Calculated properties

Compound	Symmetry	System	Method	Remark	Result	lab value
hexagonal ordered Mg0.75Cd0.25O	No. 187	-	r2SCAN-L	-	atomic volume 12.4 Å³ per atom	-
rhombohedral Pb3CdSnS5	No. 160	under uniaxial strain of +0.5% in the [0001] direction	DFT (PBEsol)	-	lowest zone-center optical phonon frequency (negative if imaginary) 35.67 cm-1	-
hexagonal La2AgCd3	No. 187	at a pressure of 1.5 GPa	HSE06 hybrid DFT	-	computed band-gap energy 0.00 eV	-
monoclinic K5AuI3Br	No. 8	-	HSE06 hybrid DFT	doubtful: it includes the strain energy of another functional's geometry	ΔH_mix relative to K5AuI4 (C2/m) and K5AuBr4 (C2/m) 3.819 meV/atom	-
orthorhombic CaNiIn2	No. 63	-	HSE03	-	atomic volume 21.5 Å³ per atom	-
trigonal BaInP	No. 156	-	DFT (PBEsol)	doubtful	orientationally averaged electronic relative permittivity εr,∞ 15.13; direction-averaged n(0) 3.890	-
tetragonal TiNiSi4	No. 123	(100) in-plane biaxial strain of +1.6%	DFT (PBEsol)	-	computed band-gap energy 0.00 eV	-
monoclinic SrZnWO5	No. 15	-	DFT-LDA	doubtful: it includes the strain energy of another functional's geometry	ΔEf -2.61 eV/atom	-
orthorhombic K2Au2SeS	No. 26	-	r2SCAN meta-GGA	-	computed band-gap energy 2.36 eV	-
Pt2Mo-type VNi2	Immm	-0.8% biaxial strain in the (010) plane	r2SCAN meta-GGA	-	lattice constant a 2.483 Å; b lattice parameter 3.569 Å; unit-cell edge length c 7.477 Å; volumetric mass density 8.438 g/cm³; mean distance to the closest neighbouring atom 2.477 Å; shortest bond length from Ni to its first coordination sphere 2.477 Å	VNi2 (Immm): a = 2.559, b = 3.549, c = 7.641 Å (diffraction, on the paper's own axes)
Nb6AlBi	Pm-3	on the lattice of Nb6InBi	DFT (PBEsol)	without LO-TO splitting	ω_max(Γ) 256 cm-1	-
ZrAu2Ga	I4/mmm	-	DFT (PBEsol)	-	average DOS within approximately ±0.2 eV of the Fermi level 0.442 states/eV per atom; ⟨vF⟩ 6.008 10⁵ m/s; G_VRH 25.26 GPa; Young's modulus (Voigt–Reuss–Hill average) 71.57 GPa; elastic stiffness coefficient c11 167.7 GPa; elastic stiffness coefficient c12 121.5 GPa	-
Rh2Sn3Ge	Fmm2	-	PET-OMat-S (machine-learned potential)	-	atomic volume 19.3 Å³ per atom	-
hexagonal CaCdAsH	No. 186	-	HSE06 hybrid DFT	-	computed smallest valence-to-conduction band gap at the same k-point 1.929 eV	-
monoclinic Cd3PBrI2	No. 6	uniaxial [010] strain of +1.5%, laterally clamped	DFT (PBEsol)	-	elastic strain energy 1.041 meV/atom; σ (uniaxial, tension positive) 0.646 GPa	-
rhombohedral ordered Rb0.8Na0.2H	No. 166	-	HSE06 hybrid DFT	-	computed band-gap energy 3.88 eV	-
triclinic BiPO2F6	No. 2	keeping the SbPO2F6 lattice	rVV10	without LO-TO splitting	ω_max(Γ) 1115 cm-1	-
rhombohedral Rb2Cs2HgP2	No. 166	-	DFT-LDA	-	computed smallest valence-to-conduction band gap at the same k-point 0.799 eV	-
monoclinic Cu2MnGeSe3Te	No. 8	-	r2SCAN meta-GGA	-	magnetic moment per atom 0.62 μB per atom	-
Pb2MgS3	P-3m1	-	r2SCAN meta-GGA	-	volumetric mass density 6.275 g/cm³; mean distance to the closest neighbouring atom 2.822 Å; lattice constant a 4.022 Å; unit-cell edge length c 10.10 Å; average Mg-site bond length (6 nearest neighbors) 2.701 Å	-
tetragonal LaY2Cu	No. 99	-	WC	-	average DOS within approximately ±0.2 eV of the Fermi level 1.449 states/eV per atom	-
tetragonal TaNb2Mo5	No. 139	(001) in-plane biaxial strain of -1.5%	PET-OMat-S (machine-learned potential)	-	lowest zone-center optical phonon frequency (negative if imaginary) 127.1 cm-1	-
orthorhombic Ga5BP6	No. 25	-	DFT (PBEsol)	-	mh* (harmonic average over directions) 0.227 m₀; G_VRH 60.09 GPa; Young's modulus (Voigt–Reuss–Hill average) 148.3 GPa; isotropic Poisson ratio (VRH) 0.234; empirically estimated Vickers hardness 9.074 GPa	-
monoclinic PbSn5Te6	No. 12	-	HSE06 hybrid DFT	-	atomic volume 32.5 Å³ per atom	-
cubic MgHfF6	No. 225	-	DFT (PBEsol)	-	CBM effective mass 0.61 m₀	-
tetragonal CaAl2S4	No. 97	-	rSCAN	-	computed band-gap energy 4.00 eV	CaAl2S4 (Fddd): band gap = 4.63 eV (single crystal, 300 K, optical energy gap)
cubic Cs2SrCdCl6	No. 225	-	r2SCAN+D4	without LO-TO splitting	ω_max(Γ) 288 cm-1	-
tetragonal CaZnBi	No. 139	-	PET-OMAD-S (machine-learned potential)	-	G_VRH 7.83 GPa; Young's modulus (Voigt–Reuss–Hill average) 22.13 GPa; elastic stiffness coefficient c11 52.55 GPa; elastic stiffness coefficient c12 49.48 GPa; elastic stiffness coefficient c13 25.05 GPa; elastic stiffness coefficient c33 76.79 GPa	-
orthorhombic CoCuPt8	No. 65	-	r2SCAN meta-GGA	-	lattice constant a 3.886 Å; b lattice parameter 19.31 Å; unit-cell edge length c 3.892 Å; volumetric mass density 19.14 g/cm³; mean distance to the closest neighbouring atom 2.680 Å	-
cubic WMn2Si	No. 225	-	DFT (PBEsol)	-	lowest zone-center optical phonon frequency (negative if imaginary) 196.1 cm-1	-
NaCdPO4	I-4	+3% biaxial strain in the (100) plane	r2SCAN meta-GGA	-	low-frequency dielectric constant 5.7	-
orthorhombic Ba3Br2Cl4	No. 38	-	DFT (PBEsol)	doubtful	mh* (harmonic average over directions) 1.093 m₀	-